DFT results

Formula & Symmetry & System & observed & Functional & Remark & Result \\
\hline
TiSnS$_2$Se$_2$ & No. 12 & [010] axis strained uniaxially by +1% & - & PBE+D3(BJ) & - & N(E) within ~0.2 eV of E$_F$ 0.279 states/eV per atom; E$_{strained}$ − E$_{unstrained}$ 0.556 meV/atom; σ (uniaxial, tension positive) 0.868 GPa \\
Ag$_2$In & No. 194 & using the Cu$_2$In cell parameters & - & GGA-PBE & - & mean nearest-neighbour distance 2.619 Å; first-shell ⟨d⟩ at the Ag site 2.838 Å \\
Ba$_2$Fe$_2$OS$_2$F$_2$ & No. 139 & [001] axis strained uniaxially by -3.6% & unstrained Ba2Fe2OS2F2 (I4/mmm): volume = 18.03 Å³/atom (diffraction) & GGA-PBEsol & - & cell volume per atom 17.0 A^3/atom \\
Ta$_2$Si$_4$C$_3$Ge$_3$ & No. 156 & - & - & rSCAN & doubtful: it includes the strain energy of another functional's geometry & enthalpy of formation 0.24 eV atom⁻¹ \\
SrCl2 & Pnnm & - & SrCl2 (Fm-3m): volume = 28.30 Å³/atom (diffraction) & SCAN & - & cell volume per atom 33.2 A^3/atom \\
ZrNi$_4$Ag & No. 216 & - & - & GGA-PBEsol & - & calculated energy band gap 0.00 eV \\
HfSi$_3$C$_4$ & No. 156 & at 3 gigapascals & - & mBJ & - & hole eff. mass (directional harmonic avg.) 0.499 mₑ \\
SrCaTiO$_4$ & No. 107 & -1% biaxial strain parallel to (001) & - & GGA-PBE & doubtful & effective mass of electrons 0.60 mₑ \\
Pd2HgAg & C2/m & - & - & GGA-PBE & - & theoretical density 12.54 g/cm³; mean nearest-neighbour distance 2.850 Å; unit cell dimension a 9.349 Å; b 2.986 Å; c-axis lattice parameter 5.042 Å; lattice angle β of the conventional cell 101.1 deg \\
LiCdC$_{12}$ & No. 191 & - & - & GFN1-xTB (tight binding) & - & cell volume per atom 11.9 A^3/atom \\
DyFeO3 & Pnma & - & formation enthalpy = -1370 kJ/mol (298.15 K, solid-state electrochemical cells and DSC) & PBE+U & - & enthalpy of formation -2.90 eV atom⁻¹ \\
ZrTi$_4$N$_5$ & No. 166 & - & - & PET-OMat-S (machine-learned potential) & - & G$_{Hill}$ 148.2 GPa; E$_{Hill}$ 374.2 GPa; elastic tensor component C$_{11}$ 447.8 GPa; elastic tensor component C$_{12}$ 156.9 GPa; elastic tensor component C$_{13}$ 180.0 GPa; elastic tensor component C$_{33}$ 434.1 GPa \\
CuSbOS & No. 160 & - & - & GGA-PBE & - & cell volume per atom 17.7 A^3/atom \\
Hf$_2$ZrTiO$_8$ & No. 10 & [001] axis strained uniaxially by +0.5% & - & GGA-PBEsol & - & unit cell dimension a 4.742 Å; b 3.157 Å; c-axis lattice parameter 9.577 Å; theoretical density 7.229 g/cm³; mean nearest-neighbour distance 2.028 Å; shortest bond length from Hf to its first coordination sphere 2.060 Å \\
GeSSe & P3m1 & +1% uniaxial strain along [1-100], other dimensions held & - & PBE+D3 & - & minimum optical phonon frequency ω$_{min}$ at the Γ point (imaginary modes negative) 145.1 cm^-1 \\
MgZnO$_2$ & No. 8 & [001] axis strained uniaxially by +3% & - & GGA-PBE & - & hole eff. mass (directional harmonic avg.) 0.904 mₑ; E$_{strained}$ − E$_{unstrained}$ 3.991 meV/atom; σ (uniaxial, tension positive) 3.564 GPa \\
LaCuTa$_2$O$_7$ & No. 119 & - & - & GGA-PBEsol & - & theoretical density 7.859 g/cm³; mean nearest-neighbour distance 2.017 Å; unit cell dimension a 3.864 Å; c-axis lattice parameter 19.14 Å; average Cu-site bond length (4 nearest neighbors) 2.056 Å \\
In4AlNP4 & R3m & on the lattice of Ga4AlNP4 & - & PBEsol0 & - & calculated energy band gap 1.02 eV \\
Cd$_3$SSe$_2$ & No. 146 & +2% biaxial strain parallel to (0001) & - & r²SCAN & - & hole eff. mass (directional harmonic avg.) 0.286 mₑ; E$_{strained}$ − E$_{unstrained}$ 5.230 meV/atom; ⟨σ$_∥$⟩ (tension positive) 1.647 GPa \\
VGeSi & No. 22 & - & - & PET-OMat-S (machine-learned potential) & - & compression modulus 154 GPa \\
zirconium germanate & No. 65 & - & - & r²SCAN & - & minimum optical phonon frequency ω$_{min}$ at the Γ point (imaginary modes negative) 131.7 cm^-1 \\
GeSi$_5$N$_8$ & No. 82 & +4.5% biaxial strain parallel to (100) & - & GGA-PBEsol & - & ε(0) 10.3 \\
InScAsI & No. 187 & at 2 gigapascals & - & rev-vdW-DF2 & - & N(E) within ~0.2 eV of E$_F$ 0.522 states/eV per atom \\
titanium carbide & No. 186 & - & - & DFT-LDA & - & calculated energy band gap 0.17 eV \\